Simulation summary

| Crystal | Symmetry | System | Method | Remark | Result | measured |
|---|---|---|---|---|---|---|
| rhombohedral double perovskite Ba₂BiTaO₆ | - | (101̄0) biaxial strain, ε = +3% | DFT-PBEsol | - | c 15.09 Å; density ρ 7.865 g cm⁻³; mean nearest-neighbor separation 2.187 Å; shortest Ta–neighbor distance in the first coordination shell 1.994 Å; longest Ta bond length in the first coordination shell 2.015 Å; (101̄0) out-of-plane strain -3.423 % | - |
| tetragonal Cu2 O4 Zn1 | I4₁/a, tetragonal | (110) biaxial strain, ε = +0.5% | DFT-PBEsol | - | c 8.100 Å; density ρ 5.963 g cm⁻³; mean nearest-neighbor separation 1.869 Å; shortest Cu–neighbor distance in the first coordination shell 1.850 Å; longest Cu bond length in the first coordination shell 1.858 Å; (110) out-of-plane strain -0.751 % | - |
| trigonal C1 Cr1 Fe1 N1 | P3m1, trigonal | (0001) biaxial strain, ε = -0.8% | DFT-PBE | doubtful | c 4.091 Å; longest N bond length in the first coordination shell 2.098 Å; (0001) out-of-plane strain 0.769 % | - |
| tetragonal C2 N1 Nb1 Ti2 | I4mm, tetragonal | uniaxial strain ε = -3% along [100] | DFT-PBEsol | - | c 13.02 Å; density ρ 6.295 g cm⁻³; mean nearest-neighbor separation 2.115 Å; shortest N–neighbor distance in the first coordination shell 2.111 Å; longest N bond length in the first coordination shell 2.228 Å; ⟨ε_⊥⟩ 0.721 % | - |
| tetragonal Na2 O3 Zn2 | P4₃2₁2, tetragonal | (100) biaxial strain, ε = -1% | DFT (r2SCAN) | - | c 9.266 Å; density ρ 4.245 g cm⁻³; mean nearest-neighbor separation 2.032 Å; shortest Na–neighbor distance in the first coordination shell 2.282 Å; longest Na bond length in the first coordination shell 2.412 Å; (100) out-of-plane strain 0.979 % | - |
| trigonal ordered Ge₀.₅₆₂₅Si₀.₄₃₇₅ | P3m1, trigonal | (101̄0) biaxial strain, ε = +0.5% | DFT-PBE | - | c 26.14 Å; density ρ 3.955 g cm⁻³; mean nearest-neighbor separation 2.418 Å; shortest Si–neighbor distance in the first coordination shell 2.364 Å; longest Si bond length in the first coordination shell 2.456 Å; (101̄0) out-of-plane strain -0.202 % | - |
| SrCaFe2O6 | P4/mmm | -1.5% biaxial strain in the (100) plane | DFT-PBE | - | c 7.511 Å; density ρ 5.102 g cm⁻³; mean nearest-neighbor separation 2.040 Å; shortest Ca–neighbor distance in the first coordination shell 2.616 Å; longest Ca bond length in the first coordination shell 2.696 Å; (100) out-of-plane strain 1.118 % | - |
| hexagonal Mo1 N2 Ta1 | P6₃/mmc, hexagonal | (101̄0) biaxial strain, ε = -0.75% | DFT (r2SCAN) | - | c 11.39 Å; density ρ 12.25 g cm⁻³; mean nearest-neighbor separation 2.186 Å; shortest Mo–neighbor distance in the first coordination shell 2.209 Å; longest Mo bond length in the first coordination shell 2.214 Å; (101̄0) out-of-plane strain 0.435 % | - |
| rhombohedral Cd1 F6 Sn1 | R3̄, rhombohedral | (0001) biaxial strain, ε = +3% | DFT-PBE | - | c 14.47 Å; density ρ 4.061 g cm⁻³; mean nearest-neighbor separation 2.032 Å; shortest Cd–neighbor distance in the first coordination shell 2.256 Å; longest Cd bond length in the first coordination shell 2.256 Å; (0001) out-of-plane strain -1.914 % | unstrained Cd1 F6 Sn1 (R-3): a = 5.37, c = 14.47 Å (diffraction) |
| Al7Te10 | R32 | +1% biaxial strain in the (10-10) plane | DFT-PBEsol | - | c 18.06 Å; density ρ 4.475 g cm⁻³; mean nearest-neighbor separation 2.612 Å; shortest Al–neighbor distance in the first coordination shell 2.565 Å; longest Al bond length in the first coordination shell 2.687 Å; (101̄0) out-of-plane strain -0.545 % | unstrained Al7Te10 (R32): a = 14.395, c = 17.932 Å (crystal structure determination) |
| Pd2TeSeS2 | Pc | +3.6% uniaxial strain along [001] | DFT (r2SCAN) | doubtful | c 8.614 Å | - |
| tetragonal Bi2 I1 O4 Pr1 | P4/mmm, tetragonal | uniaxial strain ε = +0.5% along [100] | DFT-PBEsol | - | c 9.431 Å; density ρ 8.394 g cm⁻³; mean nearest-neighbor separation 2.444 Å; shortest Bi–neighbor distance in the first coordination shell 2.254 Å; longest Bi bond length in the first coordination shell 2.262 Å; ⟨ε_⊥⟩ -0.178 % | unstrained Bi2 I1 O4 Pr1 (P4/mmm): a = 3.969, c = 9.619 Å (diffraction) |
| orthorhombic Ag1 Li1 P2 Y1 | Pmmm, orthorhombic | uniaxial strain ε = -2% along [010] | DFT-PBEsol | doubtful | c 5.628 Å; shortest P–neighbor distance in the first coordination shell 2.239 Å; longest P bond length in the first coordination shell 2.239 Å | - |
| rhombohedral Ga1 O6 Sc3 | R3, rhombohedral | uniaxial strain ε = +2.4% along [11̄00] | DFT (LDA) | - | c 13.76 Å; density ρ 4.588 g cm⁻³; mean nearest-neighbor separation 1.994 Å; shortest Sc–neighbor distance in the first coordination shell 2.016 Å; longest Sc bond length in the first coordination shell 2.200 Å; ⟨ε_⊥⟩ -0.829 % | - |
| tetragonal Eu1 Pd2 Sn2 | P4/nmm, tetragonal | (100) biaxial strain, ε = -0.75% | DFT-PBEsol | - | c 10.61 Å; density ρ 9.153 g cm⁻³; mean nearest-neighbor separation 2.772 Å; shortest Eu–neighbor distance in the first coordination shell 3.425 Å; longest Eu bond length in the first coordination shell 3.551 Å; (100) out-of-plane strain 0.833 % | unstrained Eu1 Pd2 Sn2 (P4/nmm): a = 4.624, c = 10.458 Å (single crystal, single-crystal X-ray diffraction) |
| Rb3TaO8 | I-42m | -1.2% uniaxial strain along [100] | DFT (LDA) | - | c 7.664 Å; density ρ 5.154 g cm⁻³; mean nearest-neighbor separation 1.831 Å; shortest Rb–neighbor distance in the first coordination shell 2.697 Å; longest Rb bond length in the first coordination shell 3.237 Å; ⟨ε_⊥⟩ 0.325 % | unstrained Rb3TaO8 (I-42m): c = 8.063 Å (powder X-ray diffraction) |